Calculated properties

crystal & symmetry & system & method & remark & total magnetic moment per atom [μB per atom] & experiment \\
\hline
GaPtRhMn & F$\bar{4}$3m & - & WC & - & 1.1 & - \\
Ni$_2$CuW & I$\bar{4}$m2 & on the lattice of WPtNi2 & LDA & - & 0.0 & - \\
AlPtNiMn & F$\bar{4}$3m & - & WC & - & 1.0 & - \\
ZrTiCl4F2 & I4/mmm & - & PBEsol & - & 0.2 & - \\
Ba3Mn2O8 & R-3m & - & MS0 & - & 0.3 & - \\
Cr$_2$La$_2$O$_3$Se$_2$ & I4/mmm & on the lattice of La2Cr2O3S2 & LAK & - & 0.9 & - \\
SrZrCo2 & P4/mmm & - & HSE06 & - & 0.5 & - \\
spinel V$_2$MgO$_4$ & Fd$\bar{3}$m & +1.6% uniaxial strain along [001] & PBEsol & not the ground state & 0.5 & - \\
CuMn$_3$ & Pm$\bar{3}$m & - & HSE06 & doubtful: the run may have ended in a false, metastable or unconverged electronic or spin state & 1.0 & - \\
L12 Ni$_3$Pt & Pm$\bar{3}$m & +1% biaxial strain in the (001) plane & LDA & - & 0.6 & unstrained Ni3Pt (Cu3Au type (L1_2), ordered, Pm-3m): saturation moment per atom = 0.38 μB (annealed, ordered; extrapolated to 0 K) \\
CsCl-type CoSi & Pm-3m & - & HSE06 & - & 0.5 & - \\
L21 GaCo$_2$Fe & - & +2.4% biaxial strain in the (001) plane, other dimensions held & PBEsol & - & 1.3 & unstrained GaCo2Fe (Fm-3m): saturation moment per atom = 1.292 μB \\
D03 Fe$_3$Ge & - & - & PBEsol & - & 1.3 & saturation moment per atom = 1.323 μB (saturation magnetisation) \\
VWS2Te2 & #156 & keeping the NbWS2Te2 lattice & rVV10 & - & 0.1 & - \\
L12 Ni3Fe & Pm-3m & +2.4% biaxial strain in the (001) plane & r2SCAN & - & 1.3 & unstrained Ni3Fe (Cu3Au type, Pm-3m): saturation moment per atom = 1.2 μB (ordered, approximate) \\
Fe2AgAl3 & P4/mmm & - & N12 & - & 0.1 & - \\
Ba2Mn3As2O2 & I-4m2 & - & PBEsol+U & - & 0.5 & - \\
FeTe$_5$ & C2/m & - & PBEsol+SOC & - & 0.2 & - \\
Zn3Y2Mn & P4/mmm & - & HISS & - & 0.7 & - \\
HgCdCuAs$_2$O$_8$ & P1 & - & B3LYP & - & 0.1 & - \\
FeCaO$_2$ & C2/m & - & r2SCAN & - & 0.9 & - \\
ZrHfFe$_2$Mn$_2$Si$_4$ & C222 & +5.4% shear strain between [010] and [001] & r2SCAN+rVV10 & - & 1.0 & - \\
Cu$_2$SiO$_4$ & I$\bar{4}$2d & +1.6% biaxial strain in the (001) plane, other dimensions held & r2SCAN+D4 & - & 0.3 & - \\
rhombohedral EuOF & - & - & HSE06 & - & 2.0 & - \\